In the lab, MgZn3O4 (alloy, P63mc) shows a band gap of 3.83 eV (film, optical absorption). Within HSE06@PBE, MgZn3O4 (Cm) is found to have a calculated smallest direct gap of 3.003 eV.
Experimentally, SrRuO3 (Pnma) has an ordered moment of 1.4 μB (for Ru, at a low temperature, by neutron diffraction, on a powder). tetragonal SrRuO3 (I4/mcm, no. 140) (+0.75% (001) biaxial strain) was studied in PBEsol, where its mean density of states in a window of roughly ±0.2 eV centred on EF equals 0.579 states/eV per atom, its degree of spin polarisation around EF equals -18.73 %, its largest local spin magnetic moment μ_spin equals 1.065 Bohr magnetons, its E_strained − E_unstrained equals 1.184 meV per atom and its average in-plane stress (tensile positive) equals 2.237 GPa.
Within PBE, Mn2TiSnO6 (R3, no. 146) is found to have a mass density of 5.400 g cm⁻³, an average nearest-neighbor distance ⟨dNN⟩ of 2.011 Å, a lattice parameter along the a axis of 5.310 Å, a lattice parameter c of 14.07 Å and a mean bond length between the Ti site and its 6 nearest neighbours of 2.013 Å.
Within PBEsol, PdPt2Ni9 (Cmmm, no. 65) (remark: doubtful: it includes the strain energy of another functional's geometry) is found to have a ΔHf of -0.02 eV per atom.
Within PBE, GaTaCGe (R3m, no. 160) is found to have a mass density of 8.029 g cm⁻³, an average nearest-neighbor distance ⟨dNN⟩ of 2.162 Å, a lattice parameter along the a axis of 3.363 Å, a lattice parameter c of 21.25 Å and a mean bond length between the Ta site and its 3 nearest neighbours of 2.091 Å.
Within PET-MAD-S 1.6 (machine-learned potential), Ta2Al3C4 (P63/mmc, no. 194) is found to have a volume of 11.1 Å3/atom.
Cs2S3 (Cmc21) was studied in PBE (remark: without LO-TO splitting), where its highest phonon wavenumber at q = 0 (without LO–TO splitting) equals 452 1/cm.
BaAl4 (I4/mmm, no. 139) (external pressure of 4 GPa) was studied in WC, where its mean density of states in a window of roughly ±0.2 eV centred on EF equals 0.262 states/eV per atom.
Measurements on InAs (F-43m) find a bulk modulus of 58 GPa. Within LDA, wurtzite InAs (P63mc) is found to have a bulk elastic modulus of 61 GPa.
TaW3Mo3 (Cm, no. 8) was studied in PBE, where its mean density of states in a window of roughly ±0.2 eV centred on EF equals 0.451 states/eV per atom.
Within HSE06@PBE, InAlSb2 (R3m, no. 160) (external pressure of 2 GPa) is found to have a calculated smallest direct gap of 1.077 eV.
ZnMn2Te4 (Fd-3m, no. 227) (+0.8% (110) biaxial strain) was studied in PBEsol, where its magnetic moment per atom equals 1.13 μB/atom.
As measured, TiSi2 (Fddd) has a volume of 14.14 Å³/atom (diffraction). C54 TiSi2 was studied in MS2, where its volume equals 13.9 Å3/atom.
HfNbCN (R3m) (-1.5% uniaxial strain along [0001]) was studied in PBE, where its volume equals 11.5 Å3/atom.
Within r²SCAN, high quartz (SiO2) (remark: doubtful) is found to have a directionally averaged hole effective mass (harmonic mean) of 2.960 m_0.
W2Mo2S3Se5 (Cm) (+2% biaxial strain in the (100) plane) was studied in PBE+D3(BJ), where its calculated smallest direct gap equals 1.220 eV.
As measured, Cu2O (Pn-3m) has a Poisson's ratio of 0.454 (single crystal, ultrasonic), a longitudinal speed of sound of 4.5 km/s (single crystal) and a Debye temperature of 185 K (cuprite, low-temperature limit). Within LDA, cuprite Cu2O is found to have a Voigt-Reuss-Hill Poisson ratio ν_VRH of 0.493, a polycrystalline longitudinal sound velocity of 4.732 km/s, an aggregate shear-wave velocity VS of 0.566 km/s and a Debye temperature derived from elastic moduli of 83.38 K.
CsCl-type AuCd (+1% (110) biaxial strain) was studied in LDA, where its mean density of states in a window of roughly ±0.2 eV centred on EF equals 0.234 states/eV per atom, its average Fermi velocity equals 15.56 10⁵ m/s, its E_strained − E_unstrained equals 2.053 meV per atom and its average in-plane stress (tensile positive) equals 2.143 GPa.
Within PBEsol, Fe3CoPdNi (Amm2, no. 38) (uniaxial strain ∥ [001]: -1.5%) is found to have a maximum first-shell bond length around palladium of 2.585 Å and a mean strain normal to the load axis of 0.625 %.
Experiment gives Al2SiO5 (sillimanite, Pnma) a = 7.488, b = 7.681 Å (single crystal, 298 K, Pbnm setting, single-crystal X-ray diffraction, on the paper's own axes). Experiment gives unstrained Al2SiO5 (sillimanite, Pnma) a density of 3.2 g/cm³ (approximate). sillimanite (Al2SiO5) (+0.8% (100) biaxial strain) was studied in r²SCAN, where its lattice parameter along the a axis equals 7.609 Å, its cell length b equals 5.814 Å, its lattice parameter c equals 7.557 Å, its mass density equals 3.219 g cm⁻³, its average nearest-neighbor distance ⟨dNN⟩ equals 1.681 Å and its minimum distance from Al to its nearest neighbors equals 1.713 Å.
Within LDA, Pb8S3Se5 (Pm, no. 6) (remark: doubtful: it includes the strain energy of another functional's geometry) is found to have a ΔHf of -0.53 eV per atom.
Within PBEsol, SnGe9 (Imm2, no. 44) (uniaxial strain ∥ [100]: +0.75%) is found to have a lattice parameter along the a axis of 4.111 Å, a cell length b of 20.40 Å, a lattice parameter c of 5.753 Å, a mass density of 5.316 g cm⁻³, an average nearest-neighbor distance ⟨dNN⟩ of 2.478 Å and a minimum distance from Ge to its nearest neighbors of 2.462 Å.
Within r²SCAN, MgZnO2 (P3m1) (at 15 GPa) is found to have a static εr of 6.4.
CdZnO2 (R3m) was studied in PET-OMat-S (machine-learned potential), where its lowest ω_opt(Γ) (< 0 if imaginary) equals 65.83 1/cm.
Within PBE, a 2D slab of SnO2 (in-plane uniaxial ε = +1%, ⊥ shortest lattice translation) is found to have an ionization energy of 8.31 eV.
As measured, BiB3O6 (C2) has a band gap of 4.55 eV (single crystal). Within HSE06, alpha-BiB3O6 is found to have a calculated band gap Eg of 5.26 eV.
PtNiCu2Al4 (Pmmm, no. 47) was studied in PBEsol, where its maximum first-shell bond length around aluminum equals 3.078 Å.
Mo3Pd (Pm-3m, no. 221) was studied in SCAN (remark: doubtful), where its average Fermi velocity equals 6.008 10⁵ m/s.
Within WC, double perovskite Ba2CaOsO6 (-1% (111) biaxial strain) (remark: not the ground state) is found to have a mean density of states in a window of roughly ±0.2 eV centred on EF of 0.543 states/eV per atom, a degree of spin polarisation around EF of 52.39 % and a largest local spin magnetic moment μ_spin of 0.857 Bohr magnetons.
Within GFN1-xTB (tight binding), Al3P2As (P-3m1, no. 164) is found to have a shear modulus (VRH average) of 39.65 GPa, a Hill Young's modulus EH of 103.4 GPa, an elastic constant C11 of 137.8 GPa, an elastic constant C12 of 58.24 GPa, an elastic constant C13 of 67.49 GPa and an elastic constant C33 of 125.9 GPa.
Within PET-OMat-S (machine-learned potential), Cu6P3As (R-3m, no. 166) is found to have a volume of 16.0 Å3/atom.
Within PBE, hcp Cd (uniaxial strain ∥ [11-20]: +0.75%) (remark: without LO-TO splitting) is found to have a highest phonon wavenumber at q = 0 (without LO–TO splitting) of 122 1/cm.